Computed values

Formula & Space group & Case & experiment & Theory & Calculated energy band gap [eV] \\
\hline
Na2H6SnO6 & R-3 & atomically thin sheet, number of layers: 1 & - & vdW-DF-C09 & 3.99 \\
CdZnTe2 & I-42d & - & - & HSE06@PBE & 1.75 \\
HfPtSSe3 & Cm & - & - & r2SCAN & 0.48 \\
Ta & Im-3m & - & band gap 0 eV (a metal, no gap) & PW91 & 0.00 \\
SnSSe & P2/m & - & SnSSe (alloy, P-3m1): band gap 1.59 eV (nanostructure, diffuse reflectance) & PBE0 & 2.07 \\
NaKCl2 & R-3m & (11-20) surface, 4.3 Å film & - & HSE06@PBE & 5.82 \\
Mg2SiGeN4 & Pc & - & - & LDA & 3.49 \\
BiSbSTe2 & Cm & - & - & HSE06@PBE & 0.45 \\